When Y3Hf2N5 (space group R-3m) is calculated with DFT-r2SCAN, the E_form is -1.97 eV/atom.

We ran DFT-r2SCAN on TiCaLi2O4 (space group Pnma) and found that its density is 2.95 g/cm3, its formation energy with respect to competing phases is 32 meV per atom and its cohesive energy Ec is 5.59 eV/atom.

We ran DFT-r2SCAN on face-centered cubic Co and found that its E_form is 0.00 eV/atom. Experimentally, Co (Fm-3m) has a formation enthalpy of 0.11 kcal/mol, or 0.00477 eV/atom (face-centered cubic, 298 K, relative to hexagonal Co).

We ran BEEF-vdW on Hf6KN8 (space group P2/m) (compare: mixture) and found that its BEEF-vdW formation energy is -1.436 eV/atom, its formation energy uncertainty from the BEEF-vdW ensemble is 0.228 eV/atom, its ensemble spread of the energy of decomposition into competing phases is 19 meV per atom and its share of ensemble functionals that energetically favor it over the mixture of competing phases is 2 %.

When Ni2ThGe2 (space group I4/mmm) is calculated with DFT-r2SCAN, the density is 9.80 g/cm3, the formation energy with respect to competing phases is 21 meV per atom, the cohesive energy Ec is 5.32 eV/atom and the density of states at the Fermi energy is 0.50 per eV per atom.

We ran DFT-r2SCAN on BiAsO3 (space group I4_1md) and found that its average volume per atom is 17.2 A^3/atom.

We ran DFT-r2SCAN on a (1 1 1)-oriented surface of W2Cs2O7 (space group P-1) and found that its surface energy is 0.16 J/m^2.

When a (1 1 3)-oriented surface of Pt5ScSi (space group P4/mmm) is calculated with DFT-PBEsol, the electron work function is 5.13 eV.

We ran DFT-r2SCAN on NiMgN (space group P4_2/mmc) and found that its E_form is -0.40 eV/atom.

We ran DFT-r2SCAN on CsLaRu4As4 (space group P4/mmm) and found that its density is 7.37 g/cm3, its formation energy with respect to competing phases is -7 meV per atom, its cohesive energy Ec is 4.82 eV/atom and its density of states at the Fermi energy is 0.38 per eV per atom.

We ran HSE06+D3 on Al2CsSbTe2 (space group P-4m2) and found that its computed direct band gap is 1.79 eV, its computed energy gap including spin-orbit interaction is 1.56 eV, its density is 4.81 g/cm3 and its formation energy with respect to competing phases is 32 meV per atom.

When Ga2S3 (space group C222_1) is calculated with DFT-r2SCAN, the computed direct band gap is 2.03 eV. Experimentally, Ga2S3 (monoclinic, Cc) has a band gap of 3.05 eV (single crystal, 300 K, thermoreflectance).

We ran DFT-HSE06 on GaBeAgO3 (space group R3m) and found that its computed energy gap is 2.80 eV.

We ran DFT-r2SCAN on a (1 1 2)-oriented surface of CuPO3 (space group I-4) (remark: perhaps lowered by a distortion) and found that its surface energy is 0.37 J/m^2.

When BaIrSi (space group Cmce) is calculated with DFT-PBEsol, the modulus of rigidity is 23 GPa and the Young's modulus is 63 GPa.

We ran DFT-r2SCAN on Ga2ZnSe2S2 (space group P-42_1m) and found that its E_form is -0.81 eV/atom.

We ran r2SCAN+U on NiH3F6 (space group P-1) and found that its density is 2.56 g/cm3 and its formation energy with respect to competing phases is 56 meV per atom.

When U4Zr5C9 (space group P-3m1) is calculated with DFT-r2SCAN, the E_form is -0.68 eV/atom.

When a (1 0 -1)-oriented surface of GdPb11SbTe17 (space group P1) is calculated with r2SCAN+rVV10, the surface energy is 0.39 J/m^2.

When ZnCu5Pd4 (space group R3m) is calculated with DFT-r2SCAN, the magnetic moment per atom is 0.00 Bohr magnetons per atom.

We ran DFT-r2SCAN on CuCo4Ti3 (space group R-3m) and found that its average volume per atom is 12.5 A^3/atom.

When ScAu2Al (space group P63/mmc) is calculated with DFT-r2SCAN, the modulus of rigidity is 57 GPa and the Young's modulus is 148 GPa.

We ran DFT-r2SCAN on Ti10KO2N9 (space group R-3m) and found that its density is 5.13 g/cm3, its formation energy with respect to competing phases is 14 meV per atom, its cohesive energy Ec is 6.44 eV/atom and its density of states at the Fermi energy is 0.38 per eV per atom.

When C14 Al2Hf is calculated with DFT-r2SCAN, the density is 7.56 g/cm3, the formation energy with respect to competing phases is -52 meV per atom, the cohesive energy Ec is 5.06 eV/atom and the density of states at the Fermi energy is 0.28 per eV per atom. Experimentally, it has a density of 7.532 g/cm³ (X-ray).